DFT results

* P2Se5 (space group P21/c): revTPSS volume 28.2 Å³ per atom; vs experiment: volume = 26.97 Å³/atom (295 K, diffraction)